First-principles data

tetragonal AsGa$_{5}$Sb$_{4}$ (I-4m2), biaxially strained by +2% in the (110) plane by DFT-PBE => V/N 29.4 Å3/atom
Pb3HfSn2O9 (Cmmm), at 6 GPa by DFT-r2SCAN => V/N 13.3 Å3/atom
trigonal CdS$_{2}$Zn (P3m1), biaxially strained by -3% in the (11-20) plane by PET-OMAD-S (machine-learned potential) => V/N 21.3 Å3/atom
InGa5Sb2As4 (Pm) by PET-OMAD-S (machine-learned potential) => V/N 25.5 Å3/atom
rhombohedral CN$_{4}$Nb$_{2}$Ti$_{3}$ (R3m), under uniaxial strain of +2% in the [0001] direction by DFT-PBEsol => V/N 10.0 Å3/atom
rhombohedral AlO$_{3}$Sc (R-3c) by DFT (LDA) => V/N 9.1 Å3/atom [expt.: AlO3Sc (Pnma): volume 9.30 Å³/atom (293 K, diffraction)]
Cd3SSeTe (P3m1), (11-20) biaxial strain, ε = -1% by PET-OMAD-S (machine-learned potential) => V/N 28.6 Å3/atom
PbSi7 (R3m) by GFN1-xTB (tight binding) => V/N 24.1 Å3/atom
monoclinic Al$_{2}$AsGa$_{2}$P$_{3}$ (Cm) by DFT-PBE => V/N 21.5 Å3/atom
rhombohedral CdS$_{4}$TeZn$_{4}$ (R3m), biaxially strained by -2% in the (0001) plane by Stillinger-Weber (force field) => V/N 22.2 Å3/atom
stannite Cu2ZnGeSe4 (I-42m), at 2 GPa by DFT-PBEsol => V/N 20.9 Å3/atom [expt.: Cu2ZnGeSe4 (I-42m) at ambient pressure: volume 21.73 Å³/atom (diffraction)]
monoclinic Al$_{3}$Ga$_{3}$In$_{2}$N$_{8}$ (Pm) by PET-OMAD-S (machine-learned potential) => V/N 12.0 Å3/atom